cubic BaO₃Sn
functional: rigid-ion Morse (force field)
longitudinal sound velocity vl (polycrystalline): 6.207 km s⁻¹
transverse sound velocity vt of the polycrystalline aggregate: 3.581 km s⁻¹
ΘD (elastic): 490.7 K
observed: longitudinal speed of sound = 6373 m/s (cubic, ceramic, about 95% dense, ultrasonic pulse-echo), transverse speed of sound = 3.814 km/s (polycrystal, 95% dense, ultrasonic pulse-echo), Debye temperature = 497 K (cubic, single crystal, calorimetric, undoped, flux-grown, specific heat)

orthorhombic PdTi martensite, (100) surface, thickness t = 9.1 Å
functional: HSE
theoretical band gap: 0.00 eV

Pd₃Pt₄Ru (I4/mmm, #139), (100) surface, thickness t = 9.7 Å
functional: r²SCAN+SOC
electron work function: 5.30 eV

GeNbO₆Sc (P4₂nm, #102), Ge_Nb×, 36-site supercell
functional: GGA-PBEsol
remark: doubtful
total magnetic moment per cell: 0.105 μ_B
largest local magnetic moment (spin contribution): 0.020 μ_B

Ti2Ni2GeSi (Pmc21), (110) surface, 9.7 Å film
functional: r²SCAN
density of states N(E) averaged over approximately EF ± 0.2 eV: 0.789 states/eV per atom

Ba₄PS₇Te₂ (Cm, #8), intermediate defect pair
functional: r²SCAN
remark: doubtful: the reference from which the result counts may be unsound
pair interaction energy E_int (negative values indicate attraction): -0.798 eV

Cu2MnSiS4 (Pmn21), neutral Si-on-Cu antisite, 32-atom cell
functional: GGA-PBEsol
theoretical ε(lowest unoccupied) − ε(highest occupied): 0.000 eV

O₆Ru₂Sr (P6₃/mcm, #193)
functional: r²SCAN
mean atomic volume: 13.7 Å³/atom

Co₂Rh₃Ru (P3m1, #156), (11-20) surface, thickness t = 6.6 Å
functional: GGA-PBEsol
density of states N(E) averaged over approximately EF ± 0.2 eV: 1.553 states/eV per atom
spin polarization near EF: -13.30 %
largest local magnetic moment (spin contribution): 1.948 μ_B

As₄B₂GaIn (P1, #1), (010) surface, thickness t = 5.5 Å
functional: HISS
electron affinity: 5.01 eV

Al₃Ir (P4₂/mnm, #136), (100) surface, thickness t = 6.5 Å
functional: GGA-PBEsol
electron work function: 4.46 eV

Ga3Al2P3Sb2 (R3m), (11-20) surface, 4.0 Å film
functional: HSE
theoretical band gap: 2.41 eV

Hf₅N₈Zr₃ (P2/m, #10), C_N (site 1 of 4), doped with 6.25% carbon
functional: r²SCAN
density of states N(E) averaged over approximately EF ± 0.4 eV: 0.278 states/eV per atom

TiTaMn, (110) film, about 11 Å thick, with Hf for the outermost Mn
functional: GGA-PBEsol
average nearest-neighbour interatomic distance: 2.588 Å
thickness between the outermost atoms: 9.620 Å
distance from a substituted site to the nearest host atom in the film: 2.723 Å

FeNiZn₂ (P4/mmm, #123)
functional: HSE
theoretical band gap: 0.00 eV

Hf₃O₈Zr (C2/m, #12), V_Hf× (site 2 of 2), 36-site supercell
functional: BEEF-vdW
total magnetic moment per cell: 4 μ_B
largest local magnetic moment (spin contribution): 0.685 μ_B

Hf₂S (P-3m1, #164), W_Hf, 1 out of 18
functional: GGA-PBEsol
substitution energy: 2.51 eV

β-C₂CuRb, (110) surface, thickness t = 6.3 Å
functional: GGA-PBEsol
valence band maximum below the vacuum level: 4.50 eV

AuIr₂La₃Mg₃ (P-62m, #189), (10-10) surface, thickness t = 19.6 Å
functional: r²SCAN
surface formation energy: 0.91 J m-2

BiGaSnTe (R3m, #160), sheet, 1 layer thick
functional: r²SCAN+D3(BJ)
remark: doubtful
electron affinity: 3.75 eV

Mo₂S₅Te₃W₂ (P3m1, #156), Sc_W (next to 6 S), 1 out of 6
functional: HSEsol
theoretical ε(lowest unoccupied) − ε(highest occupied): 0.000 eV

Mo₂Se₃Te₃Ti (Cm, #8)
functional: HSE
remark: doubtful: it includes the strain energy of another functional's geometry
formation enthalpy: -0.63 eV per atom

As₂GaIn, (110) film, roughly 8 Å in thickness, outermost As sites occupied by Sb
functional: MS0
electron affinity: 3.81 eV

CaCuO₈W₂ (P-1, #2), Cu_W×, 36-site supercell
functional: GGA-PBEsol
total magnetic moment per cell: 2 μ_B
largest local magnetic moment (spin contribution): 0.553 μ_B